{"formula": "trigonal HfLi₂Cl₆", "sg": "#162", "xc": "r2SCAN+rVV10", "maximum phonon frequency ω_max at the Gamma point (no NAC) [1/cm]": 333, "position of the strongest Raman peak between 120 and 400 cm⁻¹ [1/cm]": 331, "Raman scattering efficiency of the strongest peak in the 120–400 cm⁻¹ range [10⁻⁹ per cm and steradian]": 120.1, "total Raman scattering efficiency in the 120–400 cm⁻¹ range (excluding LO modes) [10⁻⁹ per cm and steradian]": 337.7, "area fraction of the most intense Raman band in the 120–400 cm⁻¹ range among all bands above 50 cm⁻¹ (excluding longitudinal modes) [%]": 35}
{"formula": "cubic TiTl₂F₆", "sg": "#225", "xc": "r2SCAN+rVV10", "maximum phonon frequency ω_max at the Gamma point (no NAC) [1/cm]": 596, "position of the strongest Raman peak between 120 and 400 cm⁻¹ [1/cm]": 257, "Raman scattering efficiency of the strongest peak in the 120–400 cm⁻¹ range [10⁻⁹ per cm and steradian]": 117.4, "total Raman scattering efficiency in the 120–400 cm⁻¹ range (excluding LO modes) [10⁻⁹ per cm and steradian]": 117.4, "peak area of the strongest Raman mode in the 120–400 cm⁻¹ region normalized to the area of the entire spectrum [%]": 60}
{"formula": "tetragonal BeSeO₄", "sg": "#82", "xc": "DFT-r2SCAN", "maximum phonon frequency ω_max at the Gamma point (no NAC) [1/cm]": 906, "position of the strongest Raman peak between 120 and 400 cm⁻¹ [1/cm]": 398, "Raman scattering efficiency of the strongest peak in the 120–400 cm⁻¹ range [10⁻⁹ per cm and steradian]": 74.4, "total Raman scattering efficiency in the 120–400 cm⁻¹ range (excluding LO modes) [10⁻⁹ per cm and steradian]": 122.5, "peak area of the strongest Raman mode in the 120–400 cm⁻¹ region normalized to the area of the entire spectrum [%]": 16}
{"formula": "orthorhombic SnICl", "sg": "#62", "xc": "r2SCAN+rVV10", "maximum phonon frequency ω_max at the Gamma point (no NAC) [1/cm]": 223, "position of the strongest Raman peak between 120 and 400 cm⁻¹ [1/cm]": 212, "Raman scattering efficiency of the strongest peak in the 120–400 cm⁻¹ range [10⁻⁹ per cm and steradian]": 864.9, "total Raman scattering efficiency in the 120–400 cm⁻¹ range (excluding LO modes) [10⁻⁹ per cm and steradian]": 1283.5, "peak area of the strongest Raman mode in the 120–400 cm⁻¹ region normalized to the area of the entire spectrum [%]": 11}
{"formula": "tetragonal CuCaLiSi₂", "sg": "#119", "xc": "DFT-r2SCAN", "maximum phonon frequency ω_max at the Gamma point (no NAC) [1/cm]": 460, "lowest optical phonon frequency [1/cm]": 152, "root mean square phonon frequency ω_rms [1/cm]": 271}
{"formula": "hexagonal Ga₂Cd₃Sr", "sg": "#191", "xc": "DFT-r2SCAN", "maximum phonon frequency ω_max at the Gamma point (no NAC) [1/cm]": 181, "lowest optical phonon frequency [1/cm]": 40, "frequency of Sr vibrating in phase with its periodic images [1/cm]": 87}
{"formula": "hexagonal Zn₃Rh₂Y", "sg": "#191", "xc": "DFT-r2SCAN", "maximum phonon frequency ω_max at the Gamma point (no NAC) [1/cm]": 261, "lowest optical phonon frequency [1/cm]": 93, "frequency of Y vibrating in phase with its periodic images [1/cm]": 111}
{"formula": "perovskite NiLiH₃", "xc": "DFT-r2SCAN", "maximum phonon frequency ω_max at the Gamma point (no NAC) [1/cm]": 1742, "lowest optical phonon frequency [1/cm]": 220, "frequency of H vibrating in phase with its periodic images [1/cm]": 1157}
{"formula": "tetragonal ZrGeO₄", "sg": "#88", "xc": "DFT-r2SCAN", "maximum phonon frequency ω_max at the Gamma point (no NAC) [1/cm]": 794, "position of the strongest Raman peak between 120 and 400 cm⁻¹ [1/cm]": 373, "Raman scattering efficiency of the strongest peak in the 120–400 cm⁻¹ range [10⁻⁹ per cm and steradian]": 129.3, "total Raman scattering efficiency in the 120–400 cm⁻¹ range (excluding LO modes) [10⁻⁹ per cm and steradian]": 223.4, "peak area of the strongest Raman mode in the 120–400 cm⁻¹ region normalized to the area of the entire spectrum [%]": 26, "observed": "highest zone-centre phonon 802 cm⁻¹ (powder, Raman spectroscopy)"}
{"formula": "rhombohedral TlKF₂", "sg": "#166", "xc": "DFT-r2SCAN", "maximum phonon frequency ω_max at the Gamma point (no NAC) [1/cm]": 258, "position of the strongest Raman peak between 120 and 400 cm⁻¹ [1/cm]": 258, "Raman scattering efficiency of the strongest peak in the 120–400 cm⁻¹ range [10⁻⁹ per cm and steradian]": 31.6, "total Raman scattering efficiency in the 120–400 cm⁻¹ range (excluding LO modes) [10⁻⁹ per cm and steradian]": 33.4, "peak area of the strongest Raman mode in the 120–400 cm⁻¹ region normalized to the area of the entire spectrum [%]": 95}
{"formula": "tetragonal Rb₄N₉I", "sg": "#139", "xc": "r2SCAN+rVV10", "maximum phonon frequency ω_max at the Gamma point (no NAC) [1/cm]": 2126, "Raman scattering efficiency of the strongest peak in the 120–400 cm⁻¹ range [10⁻⁹ per cm and steradian]": 113.6, "total Raman scattering efficiency in the 120–400 cm⁻¹ range (excluding LO modes) [10⁻⁹ per cm and steradian]": 205.2, "peak area of the strongest Raman mode in the 120–400 cm⁻¹ region normalized to the area of the entire spectrum [%]": 11}
{"formula": "matlockite (PbClF)", "sg": "P4/nmm", "xc": "r2SCAN+rVV10", "maximum phonon frequency ω_max at the Gamma point (no NAC) [1/cm]": 299, "position of the strongest Raman peak between 120 and 400 cm⁻¹ [1/cm]": 168, "Raman scattering efficiency of the strongest peak in the 120–400 cm⁻¹ range [10⁻⁹ per cm and steradian]": 173.5, "total Raman scattering efficiency in the 120–400 cm⁻¹ range (excluding LO modes) [10⁻⁹ per cm and steradian]": 368.2, "peak area of the strongest Raman mode in the 120–400 cm⁻¹ region normalized to the area of the entire spectrum [%]": 41}
{"formula": "orthorhombic Pb₂Mg₄CaGe", "sg": "#38", "xc": "DFT-r2SCAN", "maximum phonon frequency ω_max at the Gamma point (no NAC) [1/cm]": 270, "lowest optical phonon frequency [1/cm]": 34, "frequency of Ca vibrating in phase with its periodic images [1/cm]": 110}
{"formula": "tetragonal Ba₂OI₂", "sg": "#84", "xc": "DFT-r2SCAN", "maximum phonon frequency ω_max at the Gamma point (no NAC) [1/cm]": 392, "position of the strongest Raman peak between 120 and 400 cm⁻¹ [1/cm]": 246, "Raman scattering efficiency of the strongest peak in the 120–400 cm⁻¹ range [10⁻⁹ per cm and steradian]": 242.6, "total Raman scattering efficiency in the 120–400 cm⁻¹ range (excluding LO modes) [10⁻⁹ per cm and steradian]": 315.2, "peak area of the strongest Raman mode in the 120–400 cm⁻¹ region normalized to the area of the entire spectrum [%]": 57}
{"formula": "tetragonal PdRaH₃", "sg": "#139", "xc": "DFT-r2SCAN", "maximum phonon frequency ω_max at the Gamma point (no NAC) [1/cm]": 1555}
{"formula": "orthorhombic Li₂As", "sg": "#62", "xc": "DFT-r2SCAN", "maximum phonon frequency ω_max at the Gamma point (no NAC) [1/cm]": 462, "lowest optical phonon frequency [1/cm]": 61, "root mean square phonon frequency ω_rms [1/cm]": 269}
{"formula": "monoclinic Li₃N₃Cl₂", "sg": "#12", "xc": "DFT-r2SCAN", "maximum phonon frequency ω_max at the Gamma point (no NAC) [1/cm]": 2226}
{"formula": "tetragonal MoLaSbO₆", "sg": "#113", "xc": "DFT-r2SCAN", "maximum phonon frequency ω_max at the Gamma point (no NAC) [1/cm]": 961}
{"formula": "ilmenite-type NbLiO₃", "sg": "#148", "xc": "DFT-r2SCAN", "maximum phonon frequency ω_max at the Gamma point (no NAC) [1/cm]": 789, "position of the strongest Raman peak between 120 and 400 cm⁻¹ [1/cm]": 270, "Raman scattering efficiency of the strongest peak in the 120–400 cm⁻¹ range [10⁻⁹ per cm and steradian]": 133.6, "total Raman scattering efficiency in the 120–400 cm⁻¹ range (excluding LO modes) [10⁻⁹ per cm and steradian]": 390.0, "peak area of the strongest Raman mode in the 120–400 cm⁻¹ region normalized to the area of the entire spectrum [%]": 11, "observed": "highest zone-centre phonon 738 cm⁻¹ (powder, Raman scattering)"}
{"formula": "tetragonal Ir₅ScY₂Si₂", "sg": "#127", "xc": "DFT-r2SCAN", "maximum phonon frequency ω_max at the Gamma point (no NAC) [1/cm]": 425, "lowest optical phonon frequency [1/cm]": 69, "frequency of Sc vibrating in phase with its periodic images [1/cm]": 216}
{"formula": "LaTiO3F", "sg": "Pnma", "xc": "DFT-r2SCAN", "maximum phonon frequency ω_max at the Gamma point (no NAC) [1/cm]": 868, "Raman scattering efficiency of the strongest peak in the 120–400 cm⁻¹ range [10⁻⁹ per cm and steradian]": 136.5, "total Raman scattering efficiency in the 120–400 cm⁻¹ range (excluding LO modes) [10⁻⁹ per cm and steradian]": 722.8, "peak area of the strongest Raman mode in the 120–400 cm⁻¹ region normalized to the area of the entire spectrum [%]": 10}
{"formula": "KBaAlF6", "sg": "F-43m", "xc": "DFT-r2SCAN", "maximum phonon frequency ω_max at the Gamma point (no NAC) [1/cm]": 613, "strongest IR peak wavenumber [1/cm]": 613, "fraction of the total IR intensity in the strongest line [%]": 53, "maximum IR mode intensity [km/mol per formula unit]": 1096, "summed intensity of all IR-active modes per unit volume [km/mol per Å³]": 16.06}
{"formula": "KNaBeH4", "sg": "P63", "xc": "DFT-r2SCAN", "maximum phonon frequency ω_max at the Gamma point (no NAC) [1/cm]": 1686, "strongest IR peak wavenumber [1/cm]": 1638, "fraction of the total IR intensity in the strongest line [%]": 34, "maximum IR mode intensity [km/mol per formula unit]": 1951, "summed intensity of all IR-active modes per unit volume [km/mol per Å³]": 59.22}
{"formula": "AcBr2F", "sg": "P63/mmc", "xc": "r2SCAN+rVV10", "maximum phonon frequency ω_max at the Gamma point (no NAC) [1/cm]": 293, "position of the strongest Raman peak between 120 and 400 cm⁻¹ [1/cm]": 141, "Raman scattering efficiency of the strongest peak in the 120–400 cm⁻¹ range [10⁻⁹ per cm and steradian]": 167.6, "total Raman scattering efficiency in the 120–400 cm⁻¹ range (excluding LO modes) [10⁻⁹ per cm and steradian]": 178.7, "peak area of the strongest Raman mode in the 120–400 cm⁻¹ region normalized to the area of the entire spectrum [%]": 59}
{"formula": "rhombohedral Al₂K₂Sb₂O₇", "sg": "#166", "xc": "DFT-r2SCAN", "maximum phonon frequency ω_max at the Gamma point (no NAC) [1/cm]": 1035, "strongest IR peak wavenumber [1/cm]": 734, "fraction of the total IR intensity in the strongest line [%]": 59, "maximum IR mode intensity [km/mol per formula unit]": 4176, "summed intensity of all IR-active modes per unit volume [km/mol per Å³]": 30.42}
{"formula": "triclinic MoO₃·H₂O", "sg": "#2", "xc": "r2SCAN+rVV10", "maximum phonon frequency ω_max at the Gamma point (no NAC) [1/cm]": 3643, "position of the strongest Raman peak between 120 and 400 cm⁻¹ [1/cm]": 227, "Raman scattering efficiency of the strongest peak in the 120–400 cm⁻¹ range [10⁻⁹ per cm and steradian]": 201.2, "total Raman scattering efficiency in the 120–400 cm⁻¹ range (excluding LO modes) [10⁻⁹ per cm and steradian]": 754.6, "peak area of the strongest Raman mode in the 120–400 cm⁻¹ region normalized to the area of the entire spectrum [%]": 9}
{"formula": "hexagonal CuPt₃NiY", "sg": "#187", "xc": "DFT-r2SCAN", "maximum phonon frequency ω_max at the Gamma point (no NAC) [1/cm]": 293, "lowest optical phonon frequency [1/cm]": -31}
{"formula": "cubic PdLaH₃", "sg": "#221", "xc": "DFT-r2SCAN", "maximum phonon frequency ω_max at the Gamma point (no NAC) [1/cm]": 967, "lowest optical phonon frequency [1/cm]": 68, "frequency of H vibrating in phase with its periodic images [1/cm]": 761}
{"formula": "Cs2HfCl6", "sg": "P-3m1", "xc": "r2SCAN+rVV10", "maximum phonon frequency ω_max at the Gamma point (no NAC) [1/cm]": 332, "position of the strongest Raman peak between 120 and 400 cm⁻¹ [1/cm]": 165, "Raman scattering efficiency of the strongest peak in the 120–400 cm⁻¹ range [10⁻⁹ per cm and steradian]": 108.5, "total Raman scattering efficiency in the 120–400 cm⁻¹ range (excluding LO modes) [10⁻⁹ per cm and steradian]": 288.8, "peak area of the strongest Raman mode in the 120–400 cm⁻¹ region normalized to the area of the entire spectrum [%]": 31}
{"formula": "YCu2Ag3", "sg": "P6/mmm", "xc": "DFT-r2SCAN", "maximum phonon frequency ω_max at the Gamma point (no NAC) [1/cm]": 245, "lowest optical phonon frequency [1/cm]": 20, "frequency of Y vibrating in phase with its periodic images [1/cm]": 76}
{"formula": "rhombohedral CdTiB₂O₆", "sg": "#148", "xc": "DFT-r2SCAN", "maximum phonon frequency ω_max at the Gamma point (no NAC) [1/cm]": 1220, "position of the strongest Raman peak between 120 and 400 cm⁻¹ [1/cm]": 384, "Raman scattering efficiency of the strongest peak in the 120–400 cm⁻¹ range [10⁻⁹ per cm and steradian]": 235.7, "total Raman scattering efficiency in the 120–400 cm⁻¹ range (excluding LO modes) [10⁻⁹ per cm and steradian]": 336.7, "peak area of the strongest Raman mode in the 120–400 cm⁻¹ region normalized to the area of the entire spectrum [%]": 27}
{"formula": "rhombohedral K₂MgTe₂O₆", "sg": "#166", "xc": "DFT-r2SCAN", "maximum phonon frequency ω_max at the Gamma point (no NAC) [1/cm]": 774}